DFT results

According to DFT-PBEsol, Rb₄O₈ICl₃ (No. 44) has a directionally averaged hole effective mass (harmonic mean) of 1.691 m0. According to DFT-r2SCAN, Hf2CrSi2 (C2/m) has a net magnetic moment μ of 0.32 Bohr magnetons per atom. At the DFT-PBEsol level, RuSrBa₂S₆ (No. 148) shows a density ρ of 4.366 g cm⁻³, an avg. NN distance rNN of 2.550 Å, an a-axis length of 7.403 Å, a unit-cell parameter c of 15.76 Å and a S-site bond distance averaged over the first neighbor shell of 2.346 Å. According to TASK, rutile tin dioxide (No. 136) (remark: doubtful: the run may have ended in a false, metastable or unconverged electronic or spin state) has a calculated Eg of 2.74 eV. In the lab, SnO2 (P42/mnm) shows a band gap of 3.7 eV (rutile). At the DFT-r2SCAN level, Mo₂Ti₄ZrHfC₆ (No. 6) shows a density ρ of 7.049 g cm⁻³, an avg. NN distance rNN of 2.159 Å, an a-axis length of 5.404 Å, a lattice constant b of 3.120 Å, a unit-cell parameter c of 10.29 Å and an angle between the a and c axes of the conventional cell of 100.1 degrees. At the DFT-PBEsol level, W5Mo7 (P2/m) (-2% biaxial strain in the (001) plane) shows a calculated Eg of 0.00 eV. According to DFT-r2SCAN, MnFe (No. 221) has an E_f of 0.25 eV per atom. According to DFT-r2SCAN, KHgN3O6 (R3) has a calculated lowest direct bandgap of 2.400 eV. At the DFT-PBEsol level, AuAg₃Ti₃ (No. 65) ((010) plane strained biaxially by -1.6%) shows a net magnetic moment μ of 0.08 Bohr magnetons per atom. At the TPSS level, magnesium germanium nitride (No. 8) shows an effective mass of electrons of 0.21 m0. At the DFT-PBEsol level, Na2TlPTe4 (I-42m) (remark: doubtful: it relaxed to a cell whose proportions differ from the given one's by over 8%; without LO-TO splitting) shows a highest Γ-point phonon frequency of 334 cm^-1. According to DFT-PBEsol, Ca2AlSbO6 (Fm-3m) has a low-frequency dielectric constant of 162.4. At the HISS level, SrSi₄O₉ (No. 5) shows a calculated Eg of 7.60 eV. According to PET-OMat-S (machine-learned potential), NiHf₂Si₂ (No. 12) (+2.4% (001) biaxial strain, out-of-plane dimension fixed) has a total energy per atom referenced to zero strain of 20.79 meV per atom and a half-trace of the in-plane stress tensor (compression negative) of 8.350 GPa. According to DFT-HSE06, CuBS2 (P21) (+1.5% uniaxial strain along [001], other dimensions held) has a calculated lowest direct bandgap of 2.322 eV, a total energy per atom referenced to zero strain of 1.682 meV per atom and a uniaxial stress (tension positive) of 2.448 GPa. In the lab, unstrained CuBS2 (I-42d) shows a band gap of 3.61 eV (powder, UV-Vis diffuse reflectance). According to DFT-HSE06, Ru₄ZrMg₂Ge (No. 123) has a C33 of 294.6 GPa, a C44 of 89.22 GPa, a VRH Poisson's ratio of 0.297, a longitudinal sound velocity vl (polycrystalline) of 5.846 km s⁻¹, a polycrystalline transverse sound velocity of 3.141 km s⁻¹ and an elastic Debye temperature θD of 425.4 K. At the DFT-r2SCAN level, Fe₂TaB (No. 63) shows a density ρ of 11.34 g cm⁻³, an avg. NN distance rNN of 2.203 Å, an a-axis length of 3.119 Å, a lattice constant b of 8.687 Å, a unit-cell parameter c of 6.561 Å and a Fe-site bond distance averaged over the first neighbor shell of 2.153 Å. At the HSE06+BSE level, GaYB₂O₆ (No. 148) shows a binding energy of the first direct exciton of 0.959 eV, an E_opt (first bright exciton) of 6.475 eV and a refractive index at 589 nm including excitonic effects of 1.915. According to WC, MgPb₅Se₃S₃ (No. 123) has a calculated Eg of 0.20 eV. At the BEEF-vdW level, neodymium tritelluride (No. 63) shows a mean atomic volume of 32.8 Å3/atom. Measurements on NdTe3 (Ama2) find a volume of 30.64 Å³/atom (diffraction). According to PBEsol+DMFT, Al₅IrFe₄ (No. 123) has a largest lasting magnetic moment of any d shell in the paramagnetic regime of 0.610 μB, a largest instantaneous d-shell moment m_inst of 1.732 μB and a quasiparticle mass renormalisation of 1.662. According to DFT-PBEsol, Al₂PdRhFe₂Zr₂ (No. 115) (keeping the Ti₂Fe₂RhPdAl₂ lattice) has an electronic density of states near the Fermi level (within about 0.2 eV) of 0.465 states/eV per atom. At the SevenNet-0 (machine-learned potential) level, LiSc₂Mg₂ (No. 139) ((100) plane strained biaxially by +2%) shows a total energy per atom referenced to zero strain of 1.741 meV per atom and a half-trace of the in-plane stress tensor (compression negative) of 0.686 GPa. At the PET-MAD-S 1.6 (machine-learned potential) level, CuIrNb₂Ti₂ (No. 123) shows an E_f of -0.30 eV per atom.